Calculated properties

Q: What does PBEsol give for epsilon-Ti2N (space group P42/mnm)?
A: The volume is 12.0 Å³/atom.
Experimentally, Ti2N (P42/mnm) has a volume of 12.37 Å³/atom (diffraction).

Task: estimate the r2SCAN result for a (1 0 1)-oriented surface of Al5 Co4 Pd1 (space group P4/mmm) (8.3 Å film).
Answer: surface energy γ 2.38 J m-2

Q: What does HSE06 give for Ir4Co2Ru3 (space group Immm)?
A: The computed Eg is 0.00 eV.

Q: What does OFR2 give for Pt substituting for Co in ThCr2Si2-type LaCo2Si2 (space group I4/mmm) (1 in 10)?
A: The mean density of states in a window of roughly ±0.4 eV centred on EF is 0.770 states/eV per atom.

Q: What does PBEsol give for As3 Fe2 Pt2 Sb1 Zr4 (space group C2)?
A: The ΔHf is -0.86 eV per atom.

Task: estimate the PBEsol result for Ni3 Si2 Y1 (space group P6_3/mmc).
Answer: ΔHf -0.79 eV per atom

Q: What does DD-r2SCANH+SOC give for a neutral lead monovacancy (V_Pb) in O6 Pb1 Sc2 Zr1 (space group Pmn2_1) (40-atom cell)?
A: The computed max. energy gap near EF is 2.804 eV and the computed energy of the lowest unoccupied state relative to the highest occupied state is 2.021 eV.

Q: What does r2SCAN give for the (100) surface of UPd2Ge2 (space group I4/mmm) (6.1 Å film) (remark: not the ground state)?
A: The workfunction is 4.16 eV.

Q: What does PBEsol give for lead substituting for indium (Pb_In) in Ga1 In1 S1 Se1 (space group P2/m) (1 in 8)?
A: The energy of substitution is 1.00 eV.

Q: What does r2SCAN give for iron substituting for platinum (Fe_Pt) (site 3 of 3) in Nb1 Pt5 V4 (space group P4/mmm) (10% Fe)?
A: The mean density of states in a window of roughly ±0.4 eV centred on EF is 0.797 states/eV per atom.

Q: What does r2SCAN+D3(BJ)-ATM give for a nanosheet of Br1 Cl1 O2 Sc2 (space group Pmm2) (2 layers)?
A: The computed Eg is 3.69 eV.

Task: estimate the r2SCAN result for the (10-11) surface of HfV6Sn6 (space group P6/mmm) (12.4 Å film).
Answer: workfunction 4.40 eV